First-principles data

GGA-PBE predicts that CaNi2Ga9 (P6/mmm, hexagonal) has a net magnetization of 0.00 Bohr magnetons per atom.

DFT-LDA gives a two-dimensional crystal of CrAsSe4 a net magnetization of 0.30 Bohr magnetons per atom.

r2SCAN0 predicts that VF2 (P4_2/mnm, tetragonal) (-0.5% (001) biaxial strain) has a net magnetization of 1.00 Bohr magnetons per atom.

DFT-LDA predicts that Mn2PdCo (Pmmm, orthorhombic) (remark: not the ground state) has a net magnetization of 1.40 Bohr magnetons per atom.

GGA-PBEsol gives a sheet of VSSe a net magnetization of 0.28 Bohr magnetons per atom.

PBE+D3(BJ) gives WTiS2Te2 (P-6m2, hexagonal) a net magnetization of 0.04 Bohr magnetons per atom.

GGA-PBEsol gives Re3Mn3In2C2 (P-4m2, tetragonal) (-1.5% (001) biaxial strain) (remark: not the ground state) a net magnetization of 0.63 Bohr magnetons per atom.

DFT-LDA predicts that Fe2PtCo (Cmmm) has a net magnetization of 1.77 Bohr magnetons per atom.

GGA-PBEsol predicts that LuMnCo (Imma, orthorhombic) (remark: not the ground state) has a net magnetization of 0.45 Bohr magnetons per atom.

GGA-PBE gives Zr4MoNi (F-43m) a net magnetization of 0.00 Bohr magnetons per atom.

GGA-PBE gives KRb3Ni2O4 (Amm2, orthorhombic) a net magnetization of 0.40 Bohr magnetons per atom.

DFT-LDA predicts that HfMn6Sn6 (P6/mmm, hexagonal) (FM spin arrangement) has a net magnetization of 0.98 Bohr magnetons per atom.

GGA-PBE gives LaNi4C (P6/mmm) a net magnetization of 0.00 Bohr magnetons per atom.

GGA-PBEsol predicts that MnCo4Ni3 (P-4m2, tetragonal) (+1.5% (100) biaxial strain) has a net magnetization of 1.42 Bohr magnetons per atom.

PBE+U gives a two-dimensional crystal of CoVS2Br2 a net magnetization of 0.33 Bohr magnetons per atom.

r²SCAN gives Co2PtNi (Pmmm, orthorhombic) a net magnetization of 1.25 Bohr magnetons per atom.

GGA-PBEsol predicts that L21 MnFe2Si (-2.4% strain applied along the [111] axis) has a net magnetization of 0.75 Bohr magnetons per atom. When unstrained MnFe2Si (Fm-3m) is measured, the saturation moment per atom is 0.525 μB (magnetization).

optB88-vdW gives Mg4VN4 (P-43m, cubic) (-1.2% (110) biaxial strain) a net magnetization of 0.11 Bohr magnetons per atom.

r²SCAN gives Ba2PrSbO6 (Fm-3m, cubic) a net magnetization of 0.20 Bohr magnetons per atom.

GGA-PBE gives a two-dimensional crystal of NiCl2 a net magnetization of 0.67 Bohr magnetons per atom.

GGA-PBE predicts that AuMn (Pm-3m, cubic) (remark: not the ground state) has a net magnetization of 2.11 Bohr magnetons per atom.

r²SCAN predicts that SrCaRu2O6 (P4/mmm, tetragonal) (at 12 GPa) (remark: doubtful) has a net magnetization of 0.40 Bohr magnetons per atom.

PBE0 predicts that Na5CoSO2 (P4/mmm, tetragonal) (biaxially strained by -1.5% in the (001) plane, cell otherwise fixed) has a net magnetization of 0.22 Bohr magnetons per atom.

GGA-PBE predicts that Co2PtPd (P4mm) has a net magnetization of 1.12 Bohr magnetons per atom.